Computed values

FeSi-type OsSi (P2₁3); SevenNet-0+D3(BJ) (machine-learned potential); average volume per atom: 12.9 Å³ per atom; vs lab value: volume = 13.22 Å³/atom (diffraction)
Sc₃In₄GaBAl₃N₁₂ (P3); r2SCAN meta-GGA; average volume per atom: 12.6 Å³ per atom
Pt₆Ta₂Si (P-6); DFT (PBEsol); average volume per atom: 15.3 Å³ per atom
Zn₂SeS (P-4m2); RPBE; average volume per atom: 22.6 Å³ per atom
LiVO₃ (C2/c); DFT (PBE); average volume per atom: 16.0 Å³ per atom
W₆CoIr (Pm-3); DFT (PBE); average volume per atom: 15.4 Å³ per atom
TiVWMoS8 (Pmm2); PBE+D3(BJ); average volume per atom: 17.3 Å³ per atom
L11 AgSbTe₂; DFT (PBEsol); average volume per atom: 26.9 Å³ per atom; vs lab value: AgSbTe2 (P4/mmm): volume = 27.91 Å³/atom (293 K, diffraction)
In₂ScAlO₆ (Cm); DFT (PBE); average volume per atom: 12.2 Å³ per atom
In₂AlGaP₄ (Pm); PET-OMAD-S (machine-learned potential); average volume per atom: 22.7 Å³ per atom
Cd₂SSe (Pmn2₁); DFT-LDA; average volume per atom: 25.5 Å³ per atom
HfSnS₄ (Imma); DFT (PBEsol); average volume per atom: 22.8 Å³ per atom
NaBi4O6I (P6/mmm); DFT (PBEsol); average volume per atom: 24.9 Å³ per atom
Al₄PAs₃ (Pm); RPBE; average volume per atom: 23.3 Å³ per atom
TeSe₂ (C2); DFT-LDA (remark: doubtful: it relaxed to a cell whose proportions differ from the given one's by over 8%); average volume per atom: 25.7 Å³ per atom
LiCuAg₆O₄ (I222); DFT (PBE); average volume per atom: 14.8 Å³ per atom
CuNi3 (Pm-3m); PET-OMat-S (machine-learned potential); average volume per atom: 11.0 Å³ per atom
CsTeO₄ (I4₁/amd); DFT (PBEsol); average volume per atom: 21.7 Å³ per atom
GeSi3O8 (C2/m); DFT-LDA; average volume per atom: 8.1 Å³ per atom
Sb₂SeTe₂ (P2₁/m); DFT (PBE); average volume per atom: 33.1 Å³ per atom; vs lab value: Sb2SeTe2 (R-3m): volume = 30.32 Å³/atom (302 K, diffraction)
In₃AlSb₂P₂ (Pmm2); DFT (PBE); average volume per atom: 29.5 Å³ per atom
Ni₂Cu₃ (C2/m); r2SCAN meta-GGA; average volume per atom: 11.0 Å³ per atom
CuS₂ (Pnnm); DFT (PBE); average volume per atom: 16.8 Å³ per atom; vs lab value: CuS2 (P21): volume = 15.50 Å³/atom (293 K, diffraction)
CoAl₆ (Immm); MEAM (force field); average volume per atom: 15.1 Å³ per atom
GeSi₃ (P3m1); DFT (PBEsol); average volume per atom: 20.7 Å³ per atom
CoAg (P-6m2); EAM (force field); average volume per atom: 14.3 Å³ per atom
HfGeSi (F222); DFT (PBEsol); average volume per atom: 16.5 Å³ per atom
SiGe3O8 (P3m1); rigid-ion Morse (force field); average volume per atom: 19.8 Å³ per atom
MgB2 (Cmmm); PET-OMat-S (machine-learned potential); average volume per atom: 9.6 Å³ per atom; vs lab value: MgB2 (P6/mmm): volume = 9.68 Å³/atom (diffraction)
Ta₂NbWMo₂ (Cmm2); DFT (PBEsol); average volume per atom: 16.4 Å³ per atom
GaFe₃O₆ (R3); PET-OMat-S (machine-learned potential); average volume per atom: 10.5 Å³ per atom
In₆PSb₅ (P-3m1); DFT (PBE); average volume per atom: 27.7 Å³ per atom